First-principles data

MACE-MPA-0 (machine-learned potential) run on InPbO3 [P-31m, #162] finished: V/N = 19 Å3/atom
LDA run on L1₂-ordered Pt3Ag, -0.8% uniaxial strain along [001] finished: V/N = 15 Å3/atom; vs measured: unstrained Pt3Ag (Pm-3m): volume = 14.83 Å³/atom (diffraction)
GFN1-xTB (tight binding) run on InN [F-43m] finished: V/N = 17 Å3/atom; vs measured: InN (P63mc): volume = 15.39 Å³/atom (diffraction)
MS-B86bl run on V5Pd [Cmmm, #65] finished: V/N = 14 Å3/atom
HSE run on ThCdNAs [R-3m, #166], -0.75% uniaxial strain along [11-20] finished: V/N = 21 Å3/atom
LDA run on RuSi [P4/nmm, #129] finished: V/N = 13 Å3/atom
r2SCAN+rVV10 run on WOCl3 [Cmcm, #63] finished: V/N = 22 Å3/atom
HSE run on ordered Ga0.5Al0.5As [Cm, #8] finished: V/N = 23 Å3/atom